Simulation summary

formula & symmetry & case & experiment & functional & V/N [Å³ per atom] \\
\hline
HfZrSe2Te2 & Cm & +1.5% biaxial strain in the (100) plane & - & optPBE-vdW & 29.9 \\
La$_2$SbSe & C2/m, no. 12 & - & - & HISS & 31.5 \\
YScCS & P-3m1 & - & - & PET-MAD-S 1.6 (machine-learned potential) & 17.3 \\
GaB$_2$P$_2$Sb & P3m1, no. 156 & at 5 GPa & - & DFT-PBEsol & 15.8 \\
wurtzite CdSe & P63mc & -0.5% biaxial strain in the (11-20) plane & unstrained CdSe (P63mc): volume 28.05 Å³/atom (diffraction) & PBEsol+D3(BJ) & 27.0 \\
PdAu2In & I-4m2 & - & - & DFT-r2SCAN & 17.5 \\
AuSiAs & R3m, no. 160 & - & - & PET-MAD-S 1.6+D3(BJ) (machine-learned potential) & 22.5 \\
AlW$_2$ & I4/mmm, no. 139 & - & - & DFT-HSE06 & 15.5 \\
ZnPtYLa & Amm2, no. 38 & - & - & DFT-HSE06 & 24.8 \\
BiPd$_4$Ni & C2/m, no. 12 & - & - & BEEF-vdW & 16.6 \\
GaScIn2N4 & Cmmm & - & - & MACE-MPA-0 (machine-learned potential) & 11.9 \\
ordered SnS$_{0.5}$Se$_{0.5}$ & I4$_1$/amd, no. 141 & - & - & B3PW91 & 26.1 \\
B$_2$AsN & P-4m2, no. 115 & at 2 GPa & - & B3PW91 & 9.4 \\
VTi$_2$C & P6$_3$/mmc, no. 194 & - & - & r2SCAN+D3(BJ) & 13.0 \\
NiZr$_2$As$_4$ & P-4m2, no. 115 & - & - & DFT-PBEsol & 17.5 \\
ordered Mg$_{0.25}$Hg$_{0.75}$Te & P-43m, no. 215 & - & - & DFT-HSE06 & 35.0 \\
AlMgY$_2$ & P4/mmm, no. 123 & - & - & optB88-vdW & 25.2 \\
ordered Cd$_{0.75}$Zn$_{0.25}$S & Amm2, no. 38 & - & - & PET-OMat-S (machine-learned potential) & 24.6 \\
ZnCd$_3$STe$_3$ & R3m, no. 160 & +3% biaxial strain in the (11-20) plane & - & DFT-HSE06 & 32.3 \\
TiNbRu4Rh2Al4 & C2/m & - & - & MACE-MPA-0 (machine-learned potential) & 14.2 \\
In4PAsSb2 & P3m1 & - & - & DFT-PBEsol & 30.6 \\
NiIrW$_2$ & Pmm2, no. 25 & +3% uniaxial strain along [100] & - & r2SCAN+SOC & 14.3 \\
SnCu$_7$ & Fm-3m, no. 225 & - & - & DFT-HSE06 & 13.3 \\
CuLaP & I4$_1$md, no. 109 & - & - & r2SCAN+SOC & 20.0 \\